DFT results

- Ag (space group Fm-3m): GGA-PBEsol c44 53.32 GPa, melting temperature 1193 K, VRH Poisson's ratio 0.367, longitudinal wave velocity of the polycrystalline aggregate 3.922 km s⁻¹, transverse sound velocity v_t of the polycrystalline aggregate 1.800 km s⁻¹, Θ_D (elastic) 236.6 K; vs experiment: C44 46 GPa (cubic, single crystal, 298 K), melting point 960.8 °C (ccp), Poisson's ratio 0.37 (fcc), longitudinal speed of sound 3600 m/s, or 3.6 km/s (typical value), transverse speed of sound 1.61 km/s (isotropic), Debye temperature 225 K (compiled low-temperature limit)
- hexagonal LiGd₂ZnIn₂ (space group P-6m2): PET-OMat-S (machine-learned potential) c44 26.94 GPa, VRH Poisson's ratio 0.257, longitudinal wave velocity of the polycrystalline aggregate 3.362 km s⁻¹, transverse sound velocity v_t of the polycrystalline aggregate 1.922 km s⁻¹, Θ_D (elastic) 220.7 K
- tetragonal Ti₄CrN₅ (space group I4/m): SevenNet-l3i5 (machine-learned potential) c44 91.34 GPa, VRH Poisson's ratio 0.311, longitudinal wave velocity of the polycrystalline aggregate 8.543 km s⁻¹, transverse sound velocity v_t of the polycrystalline aggregate 4.476 km s⁻¹, Θ_D (elastic) 704.4 K
- rhombohedral ZnGeN₂ (space group R3m): GGA-PBE c44 68.23 GPa
- rock-salt LaBi, lattice fixed to that of LaSb: GGA-PBEsol c44 15.21 GPa
- Au4SrP2 (space group R-3m): MACE-MPA-0 (machine-learned potential) c44 11.13 GPa, VRH Poisson's ratio 0.434, longitudinal wave velocity of the polycrystalline aggregate 2.712 km s⁻¹, transverse sound velocity v_t of the polycrystalline aggregate 0.923 km s⁻¹, Θ_D (elastic) 114.3 K
- Mo (space group Im-3m): PW91 c44 97.43 GPa, VRH Poisson's ratio 0.306, longitudinal wave velocity of the polycrystalline aggregate 6.419 km s⁻¹, transverse sound velocity v_t of the polycrystalline aggregate 3.393 km s⁻¹, Θ_D (elastic) 449.6 K; vs experiment: C44 110 GPa (bcc, single crystal, 298 K), Poisson's ratio 0.3, longitudinal speed of sound 6250 m/s (298 K), transverse speed of sound 3350 m/s (bcc), Debye temperature 423 K (compiled low-temperature limit)
- tetragonal ordered Ge₀.₇₅Si₀.₂₅ (space group P-4m2): PET-OMAD-S (machine-learned potential) c44 53.03 GPa, VRH Poisson's ratio 0.247, empirically predicted hardness H_V 6.450 GPa, longitudinal wave velocity of the polycrystalline aggregate 5.226 km s⁻¹, transverse sound velocity v_t of the polycrystalline aggregate 3.031 km s⁻¹, Θ_D (elastic) 357.6 K
- tetragonal NbZrCrN₃ (space group I4mm): SevenNet-0 (machine-learned potential) (remark: not the ground state) c44 53.39 GPa, VRH Poisson's ratio 0.341, longitudinal wave velocity of the polycrystalline aggregate 7.456 km s⁻¹, transverse sound velocity v_t of the polycrystalline aggregate 3.659 km s⁻¹, Θ_D (elastic) 554.7 K
- hexagonal Zr₅Sn₃ (space group P6₃/mcm): GGA-PBEsol c44 56.03 GPa, VRH Poisson's ratio 0.278, longitudinal wave velocity of the polycrystalline aggregate 5.039 km s⁻¹, transverse sound velocity v_t of the polycrystalline aggregate 2.795 km s⁻¹, Θ_D (elastic) 330.3 K
- IrRhCo2 (space group R-3m): SevenNet-0 (machine-learned potential) c44 52.56 GPa, VRH Poisson's ratio 0.381, longitudinal wave velocity of the polycrystalline aggregate 4.957 km s⁻¹, transverse sound velocity v_t of the polycrystalline aggregate 2.173 km s⁻¹, Θ_D (elastic) 313.9 K
- Ba2HfPbO6 (space group P4/mmm): PET-MAD-S 1.6 (machine-learned potential) c44 78.57 GPa
- MnCoPd3Ni3 (space group P-4m2): SevenNet-l3i5 (machine-learned potential) c44 88.83 GPa, VRH Poisson's ratio 0.336, longitudinal wave velocity of the polycrystalline aggregate 5.213 km s⁻¹, transverse sound velocity v_t of the polycrystalline aggregate 2.592 km s⁻¹, Θ_D (elastic) 368.9 K
- YHF (space group F-43m): GGA-PBE c44 44.85 GPa, VRH Poisson's ratio 0.322, longitudinal wave velocity of the polycrystalline aggregate 5.492 km s⁻¹, transverse sound velocity v_t of the polycrystalline aggregate 2.813 km s⁻¹, Θ_D (elastic) 396.0 K
- trigonal MgHg₂STe₂ (space group P3m1): MACE-MPA-0 (machine-learned potential) c44 13.49 GPa, VRH Poisson's ratio 0.330, longitudinal wave velocity of the polycrystalline aggregate 3.102 km s⁻¹, transverse sound velocity v_t of the polycrystalline aggregate 1.561 km s⁻¹, Θ_D (elastic) 162.5 K
- Li3In (space group Fm-3m): GGA-PBE c44 26.90 GPa, VRH Poisson's ratio 0.254, longitudinal wave velocity of the polycrystalline aggregate 3.807 km s⁻¹, transverse sound velocity v_t of the polycrystalline aggregate 2.186 km s⁻¹, Θ_D (elastic) 274.1 K
- rhombohedral ordered Sn₀.₂Ge₀.₇Si₀.₁ (space group R3m): MACE-MPA-0 (machine-learned potential) c44 23.70 GPa, VRH Poisson's ratio 0.301, empirically predicted hardness H_V 4.371 GPa, longitudinal wave velocity of the polycrystalline aggregate 4.475 km s⁻¹, transverse sound velocity v_t of the polycrystalline aggregate 2.386 km s⁻¹, Θ_D (elastic) 270.4 K
- trigonal ordered AlP₀.₅As₀.₅ (space group P3m1): GFN1-xTB (tight binding) c44 26.98 GPa, VRH Poisson's ratio 0.292, empirically predicted hardness H_V 4.978 GPa, longitudinal wave velocity of the polycrystalline aggregate 6.027 km s⁻¹, transverse sound velocity v_t of the polycrystalline aggregate 3.264 km s⁻¹, Θ_D (elastic) 390.3 K
- Zr2Ta3C5 (space group R-3m): MACE-MPA-0 (machine-learned potential) c44 224.0 GPa, VRH Poisson's ratio 0.240, longitudinal wave velocity of the polycrystalline aggregate 7.413 km s⁻¹, transverse sound velocity v_t of the polycrystalline aggregate 4.337 km s⁻¹, Θ_D (elastic) 627.5 K
- Mg2Cu4S3Se3 (space group P3m1): PET-MAD-S 1.6 (machine-learned potential) c44 11.48 GPa, VRH Poisson's ratio 0.378, longitudinal wave velocity of the polycrystalline aggregate 4.574 km s⁻¹, transverse sound velocity v_t of the polycrystalline aggregate 2.027 km s⁻¹, Θ_D (elastic) 249.3 K
- tetragonal Cs₂NaLaCl₆ (space group P4/mmm): MACE-MPA-0 (machine-learned potential) c44 6.63 GPa, VRH Poisson's ratio 0.272, longitudinal wave velocity of the polycrystalline aggregate 3.050 km s⁻¹, transverse sound velocity v_t of the polycrystalline aggregate 1.706 km s⁻¹, Θ_D (elastic) 172.4 K
- Ir: GGA-PBE c44 257.5 GPa, VRH Poisson's ratio 0.240, longitudinal wave velocity of the polycrystalline aggregate 5.418 km s⁻¹, transverse sound velocity v_t of the polycrystalline aggregate 3.170 km s⁻¹, Θ_D (elastic) 429.0 K; vs experiment: C44 256 GPa (fcc, 298 K), Poisson's ratio 0.26, longitudinal speed of sound 5.38 km/s (298 K), transverse speed of sound 3050 m/s (fcc), Debye temperature 420 K (cubic)
- rhombohedral ordered AlIn₀.₅Ga₀.₅S₃ (space group R3): SevenNet-0+D3(BJ) (machine-learned potential) c44 29.41 GPa, VRH Poisson's ratio 0.331, longitudinal wave velocity of the polycrystalline aggregate 5.845 km s⁻¹, transverse sound velocity v_t of the polycrystalline aggregate 2.938 km s⁻¹, Θ_D (elastic) 372.4 K
- hexagonal Hf₄ZnPbC₂ (space group P-6m2): MACE-MPA-0 (machine-learned potential) c44 74.49 GPa
- tetragonal IrCoNiSi₆ (space group I4mm): MACE-MPA-0 (machine-learned potential) c44 67.63 GPa, VRH Poisson's ratio 0.373, longitudinal wave velocity of the polycrystalline aggregate 6.171 km s⁻¹, transverse sound velocity v_t of the polycrystalline aggregate 2.775 km s⁻¹, Θ_D (elastic) 386.9 K
- trigonal ordered Mg₀.₂₅Cd₀.₇₅S₀.₅Se₀.₅ (space group P3m1): PET-OMAD-S (machine-learned potential) c44 13.23 GPa, VRH Poisson's ratio 0.372, longitudinal wave velocity of the polycrystalline aggregate 3.972 km s⁻¹, transverse sound velocity v_t of the polycrystalline aggregate 1.792 km s⁻¹, Θ_D (elastic) 203.4 K
- cubic LiRhAl₂ (space group Fm-3m): optB86b-vdW c44 100.2 GPa, VRH Poisson's ratio 0.289, longitudinal wave velocity of the polycrystalline aggregate 6.389 km s⁻¹, transverse sound velocity v_t of the polycrystalline aggregate 3.478 km s⁻¹, Θ_D (elastic) 483.8 K
- rhombohedral ScGaSb₂ (space group R-3m): PET-MAD-S 1.6 (machine-learned potential) c44 34.76 GPa, VRH Poisson's ratio 0.324, longitudinal wave velocity of the polycrystalline aggregate 4.031 km s⁻¹, transverse sound velocity v_t of the polycrystalline aggregate 2.055 km s⁻¹, Θ_D (elastic) 234.8 K
- hexagonal InGa₂As₃ (space group P6₃mc): GGA-PBE c44 27.10 GPa, VRH Poisson's ratio 0.253, empirically predicted hardness H_V 4.871 GPa, longitudinal wave velocity of the polycrystalline aggregate 4.351 km s⁻¹, transverse sound velocity v_t of the polycrystalline aggregate 2.501 km s⁻¹, Θ_D (elastic) 280.2 K
- cubic Cs (space group Fm-3m): GGA-PBEsol c44 1.60 GPa
- Re3P (space group I-42m): PET-OMat-S (machine-learned potential) c44 71.02 GPa
- hexagonal Ta₆AlSiC₄ (space group P-6m2): PET-OMat-S (machine-learned potential) c44 175.8 GPa, VRH Poisson's ratio 0.252, longitudinal wave velocity of the polycrystalline aggregate 5.769 km s⁻¹, transverse sound velocity v_t of the polycrystalline aggregate 3.321 km s⁻¹, Θ_D (elastic) 464.8 K